Computed values

[EAM (force field)] Co2PtNi (space group I4/mmm), -1% biaxial strain in the (100) plane (remark: without LO-TO splitting): highest Γ-point phonon frequency = 284 cm⁻¹
[r2SCAN meta-GGA] AuAlSnS4 (gold aluminum tin sulfide) (space group I-4, #82), using the AgAlSnS4 cell parameters (remark: without LO-TO splitting): highest Γ-point phonon frequency = 441 cm⁻¹
[GGA-PBEsol] V-Mo compound VMo (space group Cmmm, #65) (remark: without LO-TO splitting): highest Γ-point phonon frequency = 287 cm⁻¹
[GGA-PBEsol] ScIr3C (scandium iridium carbide) (space group Pm-3m, #221) (remark: without LO-TO splitting): highest Γ-point phonon frequency = 489 cm⁻¹
[r2SCAN meta-GGA] AgCuSb (silver copper antimonide) (space group F-43m, #216), -1.5% (001) biaxial strain (remark: without LO-TO splitting): highest Γ-point phonon frequency = 182 cm⁻¹
[GGA-PBEsol] Br5Cs2HfI (space group I4mm, #107), +2% [110] uniaxial strain (remark: without LO-TO splitting): highest Γ-point phonon frequency = 195 cm⁻¹
[r2SCAN+D3(BJ)] Ga2STe (space group P6_3mc, #186), at 4 GPa (remark: without LO-TO splitting): highest Γ-point phonon frequency = 334 cm⁻¹
[PBEsol+U] HfZrIr2As2 (hafnium zirconium iridium arsenide) (space group P-4m2, #115) (remark: without LO-TO splitting): highest Γ-point phonon frequency = 244 cm⁻¹
[PET-MAD-S 1.6 (machine-learned potential)] Ti-V-Ru compound TiV2Ru (space group F-43m, #216), at 9 GPa (remark: without LO-TO splitting): highest Γ-point phonon frequency = 293 cm⁻¹
[MACE-MPA-0 (machine-learned potential)] Co5Al4Si (cobalt aluminum silicide) (space group P4/mmm, #123) (remark: without LO-TO splitting): highest Γ-point phonon frequency = 385 cm⁻¹
[GGA-PBEsol] Cr-Mo-Ni compound CrMoNi8 (space group P4/m, #83) (remark: without LO-TO splitting): highest Γ-point phonon frequency = 283 cm⁻¹
[GGA-PBEsol] Ba2ClGaO3 (space group P4/nmm, #129) (remark: without LO-TO splitting): highest Γ-point phonon frequency = 590 cm⁻¹
[r2SCAN meta-GGA] K2BaTa2O7 (potassium barium tantalum oxide) (space group I4/mmm, #139) (remark: without LO-TO splitting): highest Γ-point phonon frequency = 819 cm⁻¹
[MACE-MPA-0 (machine-learned potential)] In-Bi compound In3Bi2 (space group P-3m1, #164) (remark: without LO-TO splitting): highest Γ-point phonon frequency = 97 cm⁻¹
[PET-MAD-S 1.6 (machine-learned potential)] alpha-SSn, -0.75% [010] uniaxial strain (remark: without LO-TO splitting): highest Γ-point phonon frequency = 278 cm⁻¹
[r2SCAN meta-GGA] K2SnF6 (potassium tin fluoride) (space group P-31m, #162) (remark: without LO-TO splitting): highest Γ-point phonon frequency = 568 cm⁻¹
[r2SCAN+D3(BJ)] ISbZn (space group Cmcm, #63) (remark: without LO-TO splitting): highest Γ-point phonon frequency = 224 cm⁻¹
[HISS] Ca-Mg-Au compound CaMgAu2 (space group P4/mmm, #123), under +3.6% shear between [100] and [001] (remark: without LO-TO splitting): highest Γ-point phonon frequency = 234 cm⁻¹
[HISS] rock-salt CdS, -0.5% (110) biaxial strain (remark: without LO-TO splitting): highest Γ-point phonon frequency = 139 cm⁻¹; vs experiment: CdS (F-43m): highest zone-centre phonon 246 cm⁻¹ (film, 4.1 nm, 100 K, in situ resonant Raman)
[GGA-PBEsol] Pb3HfTi2O9 (space group P4mm) (remark: without LO-TO splitting): highest Γ-point phonon frequency = 810 cm⁻¹
[HSE06+D3(BJ)] chalcostibite CuS2Sb (remark: without LO-TO splitting): highest Γ-point phonon frequency = 372 cm⁻¹; vs experiment: CuS2Sb (orthorhombic chalcostibite, Pnma): highest zone-centre phonon 332 cm⁻¹ (film, Raman spectroscopy)
[GGA-PBEsol] Al6N5P (space group P31m, #157), -1.2% (0001) biaxial strain (remark: without LO-TO splitting): highest Γ-point phonon frequency = 737 cm⁻¹
[GAM] AsLi2O4Tl (space group I-42m, #121) (remark: without LO-TO splitting): highest Γ-point phonon frequency = 763 cm⁻¹
[GGA-PBEsol] Hf2ZnGa (space group P4/mmm) (remark: without LO-TO splitting): highest Γ-point phonon frequency = 200 cm⁻¹